Calculated properties

compound, system, measured, method, lattice parameter along the a axis [Å], lattice constant b [Å], cell length c [Å], mass density [g/cc], avg. NN distance r_NN [Å], minimum first-shell coordination distance d_min of P [Å]
SD-Li2PNO2, +1% (010) biaxial strain, "Li2PNO2 (Cmc21): a = 9.069, b = 5.4, c = 4.686 Å (powder X-ray diffraction, on the paper's own axes)", DFT-PBEsol, 9.122, 5.370, 4.749, 2.594, 1.703, 1.560